DFT results

With EAM (force field), we obtain for Fe2CoPd [Cmmm] a Hill shear modulus of 50.08 GPa, an E_Hill of 135.9 GPa, an isotropic Poisson ratio (VRH) of 0.356, an isotropic aggregate V_P of 4.943 km s⁻¹, a transverse wave speed c_T in a polycrystalline solid of 2.335 km s⁻¹ and a Debye temperature from elastic constants of 336.9 K.

With MACE-MPA-0 (machine-learned potential), we obtain for half-Heusler YNiBi a Hill shear modulus of 51.53 GPa, an E_Hill of 131.4 GPa, an elastic constant C11 of 175.7 GPa, an elastic constant C12 of 58.47 GPa, an elastic constant C44 of 47.27 GPa and an isotropic Poisson ratio (VRH) of 0.275.

With MACE-MPA-0 (machine-learned potential), we obtain for cubic HfO2 a Hill shear modulus of 111.1 GPa, an E_Hill of 289.9 GPa, an elastic constant C11 of 581.6 GPa, an elastic constant C12 of 81.11 GPa, an elastic constant C44 of 59.91 GPa and an isotropic Poisson ratio (VRH) of 0.305. Experimentally, HfO2 (P21/c) has a shear modulus of 109.2 GPa (powder, sonic resonance at room temperature). Experimentally, HfO2 (phase not stated) has a Young's modulus of 220 GPa and a Poisson's ratio of 0.25 (bulk value).

Calculations on CaB6 [Pm-3m, no. 221] (on the lattice of LaB6) with DFT (PBEsol) yield a Hill shear modulus of 83.71 GPa, an E_Hill of 212.1 GPa, an elastic constant C11 of 438.3 GPa, an elastic constant C12 of 8.22 GPa, an elastic constant C44 of 39.00 GPa and an isotropic Poisson ratio (VRH) of 0.267. In the lab, unstrained CaB6 (Pm-3m) shows a Young's modulus of 451.11 GPa (293 K).

With PBE+D3, we obtain for Cs2IBr [P4/mmm, no. 123] a Hill shear modulus of 6.89 GPa, an E_Hill of 17.28 GPa, an elastic constant C11 of 24.56 GPa, an elastic constant C12 of 5.32 GPa and an elastic constant C13 of 5.50 GPa.

Calculations on CdVAsO6 [P-1, no. 2] with PET-MAD-S 1.6 (machine-learned potential) yield a Hill shear modulus of 45.46 GPa, an E_Hill of 106.0 GPa, an isotropic Poisson ratio (VRH) of 0.165, an isotropic aggregate V_P of 4.692 km s⁻¹, a transverse wave speed c_T in a polycrystalline solid of 2.971 km s⁻¹ and a Debye temperature from elastic constants of 425.3 K.

Calculations on Li2ZnSnS4 [Pmn21, no. 31] with MACE-MPA-0 (machine-learned potential) yield a Hill shear modulus of 19.21 GPa, an E_Hill of 49.61 GPa, a relative energy E_rel (reference: I-4 structure) of 4.62 meV/atom, an isotropic Poisson ratio (VRH) of 0.291, an isotropic aggregate V_P of 4.594 km s⁻¹ and a transverse wave speed c_T in a polycrystalline solid of 2.493 km s⁻¹.

Calculations on SnSiO4 [Cmmm, no. 65] with MACE-MPA-0 (machine-learned potential) yield a Hill shear modulus of 129.7 GPa and an E_Hill of 326.8 GPa.

With Stillinger-Weber (force field), we obtain for CdHgZnSe3 [Imm2] a Hill shear modulus of 25.10 GPa, an E_Hill of 65.61 GPa, an isotropic Poisson ratio (VRH) of 0.307, an isotropic aggregate V_P of 3.715 km s⁻¹, a transverse wave speed c_T in a polycrystalline solid of 1.961 km s⁻¹ and a Debye temperature from elastic constants of 220.1 K.

With MACE-MPA-0 (machine-learned potential), we obtain for spinel MgCo2O4 (started as I41/amd) a Hill shear modulus of 62.00 GPa, an E_Hill of 163.4 GPa, a relative energy E_rel (reference: Pmmn structure) of -34.79 meV/atom, an isotropic Poisson ratio (VRH) of 0.318, an isotropic aggregate V_P of 6.893 km s⁻¹ and a transverse wave speed c_T in a polycrystalline solid of 3.560 km s⁻¹.

With PET-OMat-S (machine-learned potential), we obtain for Ag3Cu3Al2 [Pm, no. 6] a Hill shear modulus of 31.08 GPa and an E_Hill of 85.14 GPa.

With PET-MAD-S 1.6+D3(BJ) (machine-learned potential), we obtain for SnGeSSe3 [P3m1, no. 156] a Hill shear modulus of 17.51 GPa, an E_Hill of 45.76 GPa, an elastic constant C11 of 107.6 GPa, an elastic constant C12 of 51.81 GPa, an elastic constant C13 of 13.09 GPa and an elastic constant C33 of 41.41 GPa.

Calculations on rocksalt ScN [Fm-3m, no. 225] with DFT (PBEsol) yield a Hill shear modulus of 165.7 GPa, an E_Hill of 394.7 GPa, an elastic constant C11 of 426.7 GPa, an elastic constant C12 of 106.4 GPa, an elastic constant C44 of 169.4 GPa and an isotropic Poisson ratio (VRH) of 0.191.

Calculations on Sr3ZnFe2O6 [P4/mmm, no. 123] with SevenNet-l3i5 (machine-learned potential) yield a Hill shear modulus of 49.04 GPa, an E_Hill of 125.4 GPa, an elastic constant C11 of 189.8 GPa, an elastic constant C12 of 119.8 GPa, an elastic constant C13 of 33.59 GPa and an elastic constant C33 of 138.7 GPa.

With PET-OMat-S (machine-learned potential), we obtain for In2GaAlSb4 [Cm, no. 8] a Hill shear modulus of 21.87 GPa and an E_Hill of 55.54 GPa.

Calculations on InGaAlSb3 [P3m1, no. 156] with PET-MAD-S 1.6 (machine-learned potential) yield a Hill shear modulus of 25.51 GPa, an E_Hill of 64.82 GPa, an elastic constant C11 of 84.41 GPa, an elastic constant C12 of 32.01 GPa, an elastic constant C13 of 23.01 GPa and an elastic constant C33 of 98.91 GPa.

With DFT (PBE), we obtain for L1₀-ordered AuAg a Hill shear modulus of 27.23 GPa, an E_Hill of 75.68 GPa, a directionally averaged bare plasma frequency of 8.397 eV, an in-plane Drude plasma frequency of 8.525 eV, an ω_p ∥ c of 8.134 eV and a product of resistivity and electron mean free path, averaged over directions of 9.276 10⁻¹⁶ Ω m². In the lab, Au0.5Ag0.5 (alloy, Fm-3m) shows a plasma energy of 9.02 eV (film, Drude term of a Drude plus two-critical-point model).

With DFT-LDA, we obtain for NaCl-type KF a Hill shear modulus of 21.38 GPa, an E_Hill of 55.37 GPa, an elastic constant C11 of 99.73 GPa, an elastic constant C12 of 17.58 GPa, an elastic constant C44 of 13.37 GPa and an isotropic Poisson ratio (VRH) of 0.295. Measurements on it find a shear modulus of 17 GPa (rocksalt), a Young's modulus of 41 GPa, a C11 of 65.6 GPa (NaCl structure, single crystal, 298 K, adiabatic, ultrasonic), a C12 of 14.6 GPa (single crystal, 300 K), a C44 of 12.5 GPa (rocksalt) and a Poisson's ratio of 0.27 (rock salt, 298 K, Hill average of single-crystal constants, ultrasonic pulse).

Calculations on In2Ga2PSb3 [R3m] with PET-OMAD-S (machine-learned potential) yield a Hill shear modulus of 20.97 GPa, an E_Hill of 54.80 GPa, an elastic constant C11 of 74.04 GPa, an elastic constant C12 of 30.74 GPa, an elastic constant C13 of 30.22 GPa and an elastic constant C33 of 97.10 GPa.

With DFT (PBEsol), we obtain for BaGaGeH [P3m1, no. 156] a Hill shear modulus of 38.03 GPa, an E_Hill of 90.51 GPa, an elastic constant C11 of 123.2 GPa, an elastic constant C12 of 25.00 GPa, an elastic constant C13 of 26.28 GPa and an elastic constant C33 of 60.00 GPa.

Calculations on Al2PAs [R3m] with GFN1-xTB (tight binding) yield a Hill shear modulus of 33.58 GPa, an E_Hill of 86.64 GPa, an elastic constant C11 of 122.0 GPa, an elastic constant C12 of 47.34 GPa, an elastic constant C13 of 38.14 GPa and an elastic constant C33 of 127.7 GPa.

Calculations on Ga3As2Sb [I-4m2] with PET-OMAD-S (machine-learned potential) yield a Hill shear modulus of 33.88 GPa, an E_Hill of 84.87 GPa, an elastic constant C11 of 108.5 GPa, an elastic constant C12 of 22.04 GPa, an elastic constant C13 of 42.01 GPa and an elastic constant C33 of 85.40 GPa.

Calculations on HgZnSe2 [P3m1, no. 156] with DFT-LDA (remark: doubtful) yield a Hill shear modulus of 19.93 GPa, an E_Hill of 53.98 GPa, an elastic constant C11 of 84.37 GPa, an elastic constant C12 of 49.65 GPa, an elastic constant C13 of 43.54 GPa and an elastic constant C33 of 115.5 GPa.

Calculations on Zr2NCl [P-6m2, no. 187] with PET-OMat-S (machine-learned potential) yield a Hill shear modulus of 80.29 GPa, an E_Hill of 195.2 GPa, an elastic constant C11 of 255.7 GPa, an elastic constant C12 of 90.55 GPa, an elastic constant C13 of 29.78 GPa and an elastic constant C33 of 229.1 GPa.